Calculated properties

| compound | space group | system | functional | remark | result | lab value |
|---|---|---|---|---|---|---|
| Ba₃GeS₅ | Pnma | on the r2SCAN+rVV10 structure | G0W0@r2SCAN | - | calculated lowest direct bandgap 3.91 eV | band gap 3.0 eV (orthorhombic, single crystal) |
| ε-FeSi | - | - | r2SCAN0 | - | bulk modulus 140 GPa | bulk modulus 173 GPa (B20, ultrasonic spectroscopy) |
| L12 TmPt₃ | - | - | revTPSS | 4f moments left out | magnetic moment per atom 0.0 μ_B/atom | - |
| LiSn₂As₂ | R-3m | - | r2SCAN+rVV10 | - | enthalpy of formation -0.3 eV/atom | - |
| Tl3VS4 | I-43m | - | vdW-DF3-opt2 | - | calculated band gap E_g 1.9 eV | band gap 1.8 eV |
| YTe₃ | Cmcm | - | revPBE+D3 | - | lattice constant a 4.211 Å; b 24.773 Å; cell parameter along the c axis 4.324 Å | - |
| laurite (RuS₂) | - | - | r2SCAN0 | - | calculated band gap E_g 2.9 eV | band gap 1.38 eV |
| wurtzite MgTe | - | - | PBE+D3 | - | volume per atom 33 Å3/atom | volume 33.00 Å³/atom (diffraction) |
| α-Al₂O₃ | R-3c | on the r2SCAN structure | r2SCAN0 | - | calculated band gap E_g 9.4 eV | band gap 9.0 eV |
| Cs₂W₃O₉(TeO₃) | P6₃ | - | r2SCAN0 | - | bulk modulus 59 GPa | - |
| EuVO₄ | I4₁/amd | - | HSE06 hybrid DFT | - | calculated lowest direct bandgap 3.43 eV | - |
| L21 Fe₂VSn | - | - | DFT (PBEsol) | - | enthalpy of formation -0.1 eV/atom | - |
| LiCa₃OsO₆ | R-3c | - | HSE06+D3 | - | lattice constant a 9.150 Å; cell parameter along the c axis 10.598 Å | a = 9.274, c = 10.78 Å (290 K, diffraction) |
| Cu3PS4 | Pmn21 | - | HSE06+D3 | - | enthalpy of formation -0.4 eV/atom | - |
| perovskite YTiO₃ | Pnma | - | r2SCAN0 | - | local spin moment on Ti 0.69 μB | ordered moment 0.753 μB (for Ti, the component along the 7.6 Å axis, at 2 K, by neutron diffraction, on a powder) |
| Li3BO3 | P21/c | - | PBE+D3 | - | enthalpy of formation -2.3 eV/atom | - |
| YbB₆ | Pm-3m | - | BEEF-vdW | - | enthalpy of formation -0.4 eV/atom | - |
| Ba₄Ga₄SnSe₁₂ | P-42₁c | - | BEEF-vdW | - | calculated band gap E_g 1.3 eV | band gap 2.16 eV (tetragonal) |
| monoclinic double perovskite Sr₂YNbO₆ | - | - | RPBE | of the electrons alone, at long wavelengths | refractive index 2.13; birefringence 0.0108 | - |
| Bi₄Ge₃O₁₂ | I-43d | - | DFT (PBE) | of the electrons alone, at long wavelengths | refractive index 2.13; birefringence 0.000 | refractive index 2.15 (quoted scintillator value) |
| akimotoite (MgSiO₃) | R-3 | - | HSE06+D3 | - | lattice constant a 4.692 Å; cell parameter along the c axis 13.424 Å | a = 4.728, c = 13.558 Å (single crystal, single-crystal X-ray diffraction) |
| orthorhombic BaBr2 | Pnma | - | r2SCAN0 | - | calculated band gap E_g 6.4 eV | - |
| monoclinic Cu₂GeS₃ | Cc | - | HSEsol | - | calculated band gap E_g 1.4 eV | band gap 1.59 eV (exciton photoluminescence) |
| Cu₂ZnSnS₄ | I-4 | - | BLYP | - | enthalpy of formation -0.5 eV/atom | formation enthalpy -468 kJ/mol (at 298 K, by reaction calorimetry from simple sulphides) |